First-principles data

We ran DFT-HSE06 on Hf2ZrPt (P4/mmm) and found that its calculated bandgap is 0.00 eV.
We ran DFT-r2SCAN on Rb2SeCl4IBr (I4mm) (+0.75% shear strain between [100] and [001]) and found that its calculated bandgap is 1.95 eV.
When gamma-TaNO ((001) in-plane biaxial strain of -2.4%) is calculated with DFT (LDA), the calculated bandgap is 2.06 eV. Experimentally, unstrained TaNO (C2/m) has an optical gap of 2.15 eV (roughly, at an unstated temperature).
When AlNbO4 (P21/c) is calculated with DFT-HSE06, the calculated bandgap is 3.24 eV.
When LaAuPdGe2 (I-4m2) is calculated with DFT-HSE06, the calculated bandgap is 0.00 eV.
When MgTi2O4 (Fd-3m) (+2% uniaxial strain along [001], other dimensions held) is calculated with r2SCAN+rVV10, the calculated bandgap is 0.00 eV.
We ran PBEsol+SOC on Gd6As2PSb3 (C2/m) and found that its calculated bandgap is 0.00 eV.
We ran WC on NaLaHfO4 (P4/nmm) and found that its calculated bandgap is 3.27 eV.
We ran vdW-DF3-opt2 on LiIrTe2 (P63/mmc) and found that its calculated bandgap is 0.24 eV.
When monoclinic GeSi3C6 (Cm, monoclinic) is calculated with HSEsol, the calculated bandgap is 0.00 eV.
We ran DD-r2SCANH on tetragonal SnBiO2Cl (I4mm, tetragonal) (at the lattice parameters of SnBiO2Br) and found that its calculated bandgap is 3.10 eV.
When tetragonal Ta2Hf5 (I4/mmm, tetragonal) is calculated with DFT-r2SCAN, the calculated bandgap is 0.00 eV.
When trigonal MgSn2Se3 (P-3m1, trigonal) is calculated with DFT-HSE06 (remark: doubtful), the calculated bandgap is 0.22 eV.
When CoAl5 (Pmmm) is calculated with DFT (LDA), the calculated bandgap is 0.00 eV.
When Ge6Se5Te (C2/m) is calculated with HISS+SOC, the calculated bandgap is 0.41 eV.
We ran AM05 on tetragonal LaPt4Zn2 (I4/mmm, tetragonal) and found that its calculated bandgap is 0.00 eV.
We ran GW (G0W0@r2SCAN) on triclinic Ag4Sn2SeS3Te2 (P1, triclinic) and found that its calculated bandgap is 0.80 eV.
We ran DFT-PBEsol on VMo2N3 (R32) and found that its calculated bandgap is 0.00 eV.
When Ta3Nb2 (I4/mmm) is calculated with DFT-PBEsol, the calculated bandgap is 0.00 eV.
When trigonal GaSiCN (P3m1, trigonal) (at the lattice parameters of AlSiCN) is calculated with DFT-HSE06, the calculated bandgap is 4.35 eV.
When trigonal CdHgSe2 (P3m1, trigonal) ((3,3) superlattice) is calculated with optB88-vdW, the calculated bandgap is 0.00 eV.
We ran DFT-HSE06 on cubic RbGaH4 (F-43m, cubic) ((111) in-plane biaxial strain of -0.5%) and found that its calculated bandgap is 5.88 eV.
When tetragonal Ag2CdSiTe4 (I-42m, tetragonal) (at the lattice parameters of Ag2CdGeTe4) is calculated with HSE12, the calculated bandgap is 1.34 eV.
We ran BEEF-vdW on orthorhombic ScZnInO4 (Imma, orthorhombic) and found that its calculated bandgap is 2.33 eV.
We ran GW (G0W0@r2SCAN) on tetragonal BaSr3Sn4O12 (P4/mmm, tetragonal) and found that its calculated bandgap is 3.27 eV.
When rhombohedral MgCN2 (R-3m, rhombohedral) (+2.25% (0001) biaxial strain, out-of-plane dimension fixed) is calculated with DFT-HSE06, the calculated bandgap is 5.23 eV.
When tetragonal Ba2GeO4 (I4/mmm, tetragonal) is calculated with GW (G0W0@r2SCAN), the calculated bandgap is 4.54 eV.
When orthorhombic ScGaAl2N4 (Cmmm, orthorhombic) ((100) in-plane biaxial strain of +2%) is calculated with DFT-PBEsol, the calculated bandgap is 2.10 eV.
We ran DFT-HSE06 on cubic Cs2SrHgCl6 (Fm-3m, cubic) and found that its calculated bandgap is 4.05 eV.
When cubic spinel CdIn2O4 is calculated with DFT-HSE06, the calculated bandgap is 2.54 eV.
We ran DFT-HSE06 on monoclinic Li2Au2SnPbO4 (C2, monoclinic) and found that its calculated bandgap is 1.70 eV.
We ran DD-r2SCANH on orthorhombic PbCl2 and found that its calculated bandgap is 5.50 eV. When PbCl2 (Pnma) is measured, the band gap is 4.88 eV (orthorhombic, 298 K).